First-principles data

As measured, BaZrO3 (Pm-3m) has a formation enthalpy of -1779 kJ/mol, or -3.688 eV/atom (cubic perovskite, powder, 298.15 K, bomb calorimetry). DFT-r2SCAN gives cubic barium zirconate an E<sub>f</sub> of -3.60 eV per atom.